First-principles data

| Compound | Space group | Theory | Spin moment at the Ru site [μ_B] | expt. |
|---|---|---|---|---|
| modified-fluorite RuO₂ | - | r2SCAN+D4 | 0.53 | - |
| 9R-BaRuO₃ | - | B3LYP | 1.02 | - |
| B2 RuGa | Pm-3m, #221 | SCAN | 0.00 | - |
| Ba4Ru3O10 | Cmce | vdW-DF-cx | 0.69 | ordered moment 1 μB (for Ru, neutron powder diffraction) |
| K2NiF4-type Sr₂RuO₄ | - | optB88-vdW | 0.47 | - |